Q: What does PBEsol give for monoclinic HfK₂PbTe₄ (space group P2/m, no. 10) (at 1.5 gigapascals)?
A: The wavenumber of the lowest-lying optical phonon at the Brillouin zone centre (negative if imaginary) is 34.33 cm^-1.

Task: estimate the r2SCAN result for cubic O₂Po (space group Fm3̄m, no. 225) (+3% equibiaxial strain in (001)).
Answer: wavenumber of the lowest-lying optical phonon at the Brillouin zone centre (negative if imaginary) -108.4 cm^-1

Q: What does PBEsol give for CdMgSe2 (space group Pmc21)?
A: The formation energy is -0.89 eV per atom.

Task: estimate the RS-DDH result for RbAg3Te2 (space group P-3m1) (-0.8% biaxial strain in the (0001) plane).
Answer: theoretical minimum direct energy gap 3.067 eV

Task: estimate the r2SCAN result for rhombohedral C₂CdNiO₆ (space group R3̄, no. 148) (+2% equibiaxial strain in (0001)).
Answer: wavenumber of the lowest-lying optical phonon at the Brillouin zone centre (negative if imaginary) 135.7 cm^-1

Task: estimate the MN15 result for monoclinic GaIn₃P₂Sb₂ (space group C2, no. 5) (+2% equibiaxial strain in (100)).
Answer: theoretical band gap 1.52 eV

Q: What does MACE-MPA-0 (machine-learned potential) give for triclinic BiBr₃Cl₃HgNa (space group P1, no. 1) (remark: without LO-TO splitting)?
A: The highest-frequency Γ mode without LO–TO splitting is 241 cm^-1.

Q: What does PBEsol give for monoclinic CuS₃SnY (space group P2₁/m, no. 11)?
A: The wavenumber of the lowest-lying optical phonon at the Brillouin zone centre (negative if imaginary) is 44.09 cm^-1, the mean electronic dielectric constant ε∞ is 10.27 and the static refractive index n(0) averaged over directions is 3.205.

Q: What does LAK give for hexagonal MoNi₂ (space group P6/mmm, no. 191)?
A: The D(E) averaged from about 0.2 eV below to about 0.2 eV above EF is 0.862 states/eV per atom and the Fermi-surface average of vF is 4.079 10⁵ m/s.

Task: estimate the MS0 result for tetragonal AgO₄PZn (space group I4̄, no. 82) (-1.6% equibiaxial strain in (001)).
Answer: average volume per atom 14.3 Å³ per atom
When unstrained AgO4PZn (P21/c) is measured, the volume is 14.08 Å³/atom (296 K, diffraction).

Task: estimate the r2SCAN+D3(BJ)-ATM result for Zr3Mo3C4 (space group C2).
Answer: formation energy -0.45 eV per atom

Task: estimate the PBEsol result for tetragonal As₄CuZr₂ (space group P4̄m2, no. 115).
Answer: average volume per atom 18.0 Å³ per atom

Q: What does r2SCAN give for VSiGe (space group P3212)?
A: The theoretical density is 6.248 g/cm3, the average distance from each atom to its closest neighbor is 2.527 angstrom, the a-axis lattice constant is 4.655 angstrom, the lattice constant c is 6.444 angstrom, the mean Ge–neighbor distance (10 nearest neighbors) is 2.626 angstrom and the mean Si–neighbor distance (10 nearest neighbors) is 2.624 angstrom.

Q: What does PET-OMAD-S (machine-learned potential) give for triclinic Al₂NP₅Si₂Sr₂ (space group P1, no. 1)?
A: The formation energy is -0.70 eV per atom.

Q: What does vdW-DF-cx give for cubic Ag₅Sr (space group F4̄3m, no. 216)?
A: The formation energy is -0.15 eV per atom.

Task: estimate the MACE-MPA-0 (machine-learned potential) result for orthorhombic BrCaClH₄O₂ (space group Imm2, no. 44).
Answer: B0 20 GPa